Calculated properties

Compound; Symmetry; Method; Remark; Bulk-to-shear modulus ratio; Longitudinal acoustic velocity [km/s]; v_t [km/s]; Average speed of sound [km/s]; Debye temperature θ_D [K]; Minimum lattice thermal conductivity [W/(m K)]; measured
ZnNiBa6; #163; r2SCAN; metallic, and in good metals electrons carry most of the heat; 1.78; 2.27; 1.28; 1.43; 114; 0.19; -
LaCuMnSe3; P21/m; r2SCAN; -; 2.02; 4.04; 2.21; 2.46; 259; 0.59; -
Bi3Ba6P; #14; r2SCAN+rVV10; -; 2.59; 2.66; 1.34; 1.51; 125; 0.23; -
RhSe3O9; #9; r2SCAN; -; 2.06; 4.47; 2.43; 2.71; 334; 0.89; -
chalcopyrite LiInSe2; I-42d; r2SCAN+rVV10; -; 2.45; 3.52; 1.81; 2.02; 204; 0.45; LiInSe2 (Pna21): Debye temperature 265 K (calorimetric, adiabatic microcalorimetry from 2 K)
C9H9Br3N2O3; #2; r2SCAN+rVV10; -; 2.19; 3.06; 1.63; 1.82; 238; 0.68; -
TmNiBi; F-43m; r2SCAN; -; 1.59; 3.90; 2.28; 2.53; 271; 0.61; -
Ce2Ge3O9; #2; r2SCAN+U; -; 2.24; 6.20; 3.28; 3.67; 472; 1.3; -